According to r²SCAN, LaPt₂ScZn [I4̄m2] (+3% (001) biaxial strain) has an a-axis lattice constant of 4.215 Å, a lattice parameter c of 12.04 Å, a calculated density of 9.926 g cm⁻³, a mean NN distance of 2.800 Å, a shortest bond length from Zn to its first coordination sphere of 2.682 Å and a d_max from Zn to its first coordination shell of 2.981 Å.
According to r²SCAN, MoCu [P21/m] (on the lattice of MoAg) has a D(E) averaged from about 0.2 eV below to about 0.2 eV above E_F of 0.556 states/eV per atom, a direction-averaged Drude plasma frequency of 4.840 eV and an orientationally averaged ρλ figure of merit of 11.45 10⁻¹⁶ Ω m².
At the GGA-PBEsol level, Al₂As₃Ga [P3m1] shows an a-axis lattice constant of 4.022 Å, a lattice parameter c of 9.846 Å, a calculated density of 4.195 g cm⁻³, a mean NN distance of 2.461 Å, a shortest bond length from Ga to its first coordination sphere of 2.465 Å and a d_max from Ga to its first coordination shell of 2.466 Å.
In the lab, unstrained SiC (3C) shows a band gap of 2.3 eV (indirect; same value listed for 0 K and room temperature). According to HSE, 10H-silicon carbide [P3m1] (+1% (101̄0) biaxial strain) has a calculated energy gap of 2.76 eV.
At the PET-OMat-S (machine-learned potential) level, AgAu₃CsP₂Rb [Cm] shows a bulk modulus B_0 of 26 GPa.
At the HSE level, half-Heusler GeHfPt [F4̄3m] shows a lowest optical phonon frequency at Γ (imaginary shown as negative) of 175.1 cm⁻¹.
In experiments on Ba2BiO6Ta (R-3), the band gap is 3.2 eV (film, 40 nm, optical absorption). According to DD-RSH-CAM, Ba₂BiO₆Ta [C2/m] (under biaxial strain of +3% in the (100) plane, other dimensions fixed) has a calculated energy gap of 4.27 eV.
At the r²SCAN level, ordered Sr₀.₅Ca₀.₅S [P4/mmm] (-1.5% (001) biaxial strain) shows an atomic volume of 24.9 Å^3/atom.
According to GGA-PBEsol, As₂CoLaNi [I4̄m2] has a D(E) averaged from about 0.2 eV below to about 0.2 eV above E_F of 0.908 states/eV per atom, a spin polarization P close to the Fermi level of -41.24 %, a Hill-averaged shear modulus G_H of 43.12 GPa, a Hill-averaged Young's modulus of 114.8 GPa, an elastic stiffness c11 of 218.1 GPa and an elastic stiffness c12 of 64.27 GPa.
According to vdW-DF-cx, FeMnNb₄Ta₄ [Cmmm] (uniaxial [010] strain of +2.4%, laterally clamped) has a D(E) averaged from about 0.2 eV below to about 0.2 eV above E_F of 0.796 states/eV per atom.
At the GGA-PBEsol level, ordered Ba₀.₇₅Ca₀.₂₅Se [P4/mmm] (uniaxial [110] strain of -4.5%, laterally clamped) (remark: without LO-TO splitting) shows an ω_max(Γ) of 187 cm⁻¹.
In experiments on WO2 (P21/c), the density is 11.05 g/cm³. According to r²SCAN, rutile tungsten dioxide [P4₂/mnm] has an a-axis lattice constant of 4.966 Å, a lattice parameter c of 2.673 Å, a calculated density of 10.87 g cm⁻³, a mean NN distance of 1.965 Å, a shortest bond length from W to its first coordination sphere of 1.965 Å and a d_max from W to its first coordination shell of 2.044 Å.